DFT results

With HISS, we obtain for Al4 As3 Ga1 N2(11-20) surface in R3m (3.7 Å slab) (remark: doubtful: the cells may differ in a second way, such as a distortion that only some of them made, so their differences needn't come from the stated change) a computed min. direct gap of 2.820 eV. Calculations on a nanosheet of As1 O3 Sb1 in P21/c (3-layer) with HISS yield a computed min. direct gap of 5.407 eV. Calculations on As1 Cs2 F6 Rb1 in Fm-3m with HISS+SOC yield a computed min. direct gap of 6.479 eV. Calculations on ordered Cd0.5Zn0.5S0.5Se0.5 in Pmn21 with HISS yield a computed min. direct gap of 2.662 eV. Experiment gives Cd0.5Zn0.5S0.5Se0.5 (wurtzite, P63mc) a band gap of 2.43 eV (film, 300 K, optical transmission). With r2SCAN+D3(BJ)-ATM, we obtain for the (100) surface of Na2ZnPH in P21/m (12.0 Å film) a computed min. direct gap of 1.358 eV. Calculations on the (11-20) surface of SrAgP in P63/mmc (4.4 Å film) with DFT (PBEsol) yield a computed min. direct gap of 0.623 eV. With DFT-LDA, we obtain for Bi1 Te4 Tl5 in C2/m a computed min. direct gap of 0.415 eV. Calculations on ordered Cd0.25Zn0.75Te in R3m with HSE06 hybrid DFT yield a computed min. direct gap of 1.780 eV. With HSE06 hybrid DFT, we obtain for Cl6 Co1 Li1 Rb2(11-20) surface in P-3m1 (10.3 Å slab) a computed min. direct gap of 3.118 eV. With HSE06 hybrid DFT, we obtain for Ba1 O3 Sr2(100) surface in Immm (3.7 Å slab) a computed min. direct gap of 2.851 eV. Calculations on ordered InTe0.5Se0.5 in P-3m1 with evGW0@r2SCAN yield a computed min. direct gap of 1.159 eV. With DFT (PBEsol), we obtain for As1 Ba1 H1 Mg1(11-20) surface in P3m1 (6.8 Å slab) a computed min. direct gap of 1.480 eV.